| crystal | space group | case | observed | functional | result |
|---|---|---|---|---|---|
| hcp yttrium | - | - | - | PBEsol | density of states within about 0.2 eV of the Fermi level 1.944 states/eV per atom |
| W3MoSe8 | Pmm2 | +1.5% (010) biaxial strain | - | PBE+D3(BJ) | volume 20 Å³ per atom |
| Sn4SiGe3 | P3m1 | +3% (0001) biaxial strain | - | LAK | density of states within about 0.2 eV of the Fermi level 0.076 states/eV per atom |
| NiCu2Zn | P4/mmm | +1.6% (001) biaxial strain | unstrained NiCu2Zn (P4/mmm): volume 12.01 Å³/atom (diffraction) | CHGNet 0.3.0 (machine-learned potential) | volume 12 Å³ per atom |